Computed values

With r²SCAN, we obtain for Al₃Ca₂Mg [R-3m] a V/N of 22.6 Å³ per atom.
With r²SCAN, we obtain for Ba₄Eu₄O₁₅PtZn₃ [P6₃mc] a V/N of 14.7 Å³ per atom. Experimentally, it has a volume of 14.76 Å³/atom (diffraction).
With r²SCAN, we obtain for LiO₅PbPu [C2/c] a V/N of 15.2 Å³ per atom.
Calculations on Ag₆AlZn₁₂ [R-3] with r²SCAN yield a V/N of 15.5 Å³ per atom.
Calculations on CeRb₂Sc₂Se₆ [C2/m] with r2SCAN+rVV10 yield a V/N of 30.5 Å³ per atom.
With r²SCAN, we obtain for AgLaPtSn₂ [P4/nmm] a V/N of 23.6 Å³ per atom.
Calculations on BCo₄Ho [P6/mmm] with r²SCAN yield a V/N of 12.2 Å³ per atom.
Calculations on C₁₆H₆Cl₂N₄ [P2₁/c] with r2SCAN+rVV10 yield a V/N of 11.0 Å³ per atom. As measured, C16H6Cl2N4 (P21/c) has a volume of 11.69 Å³/atom (296 K, diffraction).
With r²SCAN, we obtain for Al₃Ca₂Cu₂ [C2/m] a V/N of 19.6 Å³ per atom.
With r²SCAN, we obtain for FeSi₃Y₃ [C2/m] a V/N of 20.1 Å³ per atom.
With r²SCAN, we obtain for La₂MnO₂Se₂ [Cmc2₁] a V/N of 20.8 Å³ per atom.
Calculations on Ru₂V₅ [C2/m] with r²SCAN yield a V/N of 13.2 Å³ per atom.
With r2SCAN+U, we obtain for Pb2VO(AsO4)2 [P21/c] a V/N of 13.4 Å³ per atom. Measurements on it find a volume of 13.39 Å³/atom (293 K, diffraction).
With r2SCAN+U, we obtain for CaMg14MnO16 [P4/mmm] a V/N of 9.7 Å³ per atom.
Calculations on CoO₅SbSr [C2/c] with r2SCAN+U yield a V/N of 13.4 Å³ per atom.
With r2SCAN+rVV10, we obtain for C₉H₁₁IO₃ [P-1] a V/N of 9.8 Å³ per atom. When C9H11IO3 (P-1) is measured, the volume is 10.49 Å³/atom (295 K, diffraction).